DFT results

SrFeO2 (P4/mmm)
functional: GGA-PBEsol
electronic density of states near the Fermi level (within about 0.2 eV): 0.472 states/eV per atom
average electron speed at the Fermi level: 3.543 10⁵ m/s
degree of spin polarisation around E$_{F}$: -62.10 %
largest local magnetic moment (spin contribution): 2.776 μB
measured: ordered moment = 3.6 μB (for Fe, at 10 K, by neutron diffraction, on a powder)

B2 NiAl, uniaxially strained by -1.6% along [001]
functional: r²SCAN
electronic density of states near the Fermi level (within about 0.2 eV): 0.398 states/eV per atom
average electron speed at the Fermi level: 7.608 10⁵ m/s
energy relative to the unstrained structure: 0.654 meV atom⁻¹
uniaxial normal stress (compression negative): -1.217 GPa

Sr$_{2}$Fe$_{2}$OS$_{2}$F$_{2}$ (No. 139), spin polarisation off
functional: LAK
electronic density of states near the Fermi level (within about 0.2 eV): 0.322 states/eV per atom

NbTaB$_{2}$ (No. 123)
functional: DFT-LDA
electronic density of states near the Fermi level (within about 0.2 eV): 0.207 states/eV per atom
average electron speed at the Fermi level: 5.426 10⁵ m/s

WMoP2Br2 (P-6m2), in the unit cell of WMoP2I2
functional: PBE+D3(BJ)
electronic density of states near the Fermi level (within about 0.2 eV): 1.065 states/eV per atom
degree of spin polarisation around E$_{F}$: 5.39 %
largest local magnetic moment (spin contribution): 0.476 μB

bcc Au
functional: optB88-vdW
electronic density of states near the Fermi level (within about 0.2 eV): 0.292 states/eV per atom
average electron speed at the Fermi level: 13.77 10⁵ m/s
second-order elastic constant C$_{11}$: 133.8 GPa
second-order elastic constant C$_{12}$: 142.6 GPa
second-order elastic constant C$_{44}$: 52.11 GPa

CaAl$_{2}$Ge$_{2}$ (No. 164), uniaxially strained by +1.6% along [0001]
functional: DFT-LDA
electronic density of states near the Fermi level (within about 0.2 eV): 0.107 states/eV per atom
energy relative to the unstrained structure: 1.596 meV atom⁻¹
uniaxial normal stress (compression negative): 1.491 GPa

NiCo$_{2}$SiGe (No. 156)
functional: DFT-LDA
electronic density of states near the Fermi level (within about 0.2 eV): 0.760 states/eV per atom

MoRu$_{9}$ (No. 187), (0001) plane strained biaxially by -1%
functional: r²SCAN
electronic density of states near the Fermi level (within about 0.2 eV): 0.815 states/eV per atom
average of the two in-plane principal stresses (tension taken as positive): -7.137 GPa

SnGe$_{3}$ (No. 156), (0001) plane strained biaxially by +0.8%
functional: DFT-LDA
electronic density of states near the Fermi level (within about 0.2 eV): 0.062 states/eV per atom
energy relative to the unstrained structure: 1.418 meV atom⁻¹
average of the two in-plane principal stresses (tension taken as positive): 1.180 GPa

MAX-phase Ti$_{2}$GaC, +3.6% shear, axes [0001] and [11$\bar{2}$0]
functional: GGA-PBE
electronic density of states near the Fermi level (within about 0.2 eV): 0.346 states/eV per atom
energy relative to the unstrained structure: 5.783 meV atom⁻¹
shearing stress (τ): 3.688 GPa

TaAs (No. 189)
functional: LAK
electronic density of states near the Fermi level (within about 0.2 eV): 0.323 states/eV per atom

PbGe$_{3}$ (No. 160)
functional: rev-vdW-DF2
electronic density of states near the Fermi level (within about 0.2 eV): 0.170 states/eV per atom
average electron speed at the Fermi level: 6.186 10⁵ m/s

V$_{4}$Fe$_{4}$CO (No. 47)
functional: GGA-PBEsol
remark: doubtful
electronic density of states near the Fermi level (within about 0.2 eV): 1.179 states/eV per atom
degree of spin polarisation around E$_{F}$: -27.79 %
largest local magnetic moment (spin contribution): 2.005 μB

NiTi (P21/m), -4.5% biaxial strain in the (010) plane, other dimensions held
functional: r²SCAN
electronic density of states near the Fermi level (within about 0.2 eV): 0.485 states/eV per atom
average electron speed at the Fermi level: 2.374 10⁵ m/s
energy relative to the unstrained structure: 66.89 meV atom⁻¹
average of the two in-plane principal stresses (tension taken as positive): -19.76 GPa

CsCl-type ScPt
functional: GGA-PBE
electronic density of states near the Fermi level (within about 0.2 eV): 0.629 states/eV per atom
average electron speed at the Fermi level: 6.868 10⁵ m/s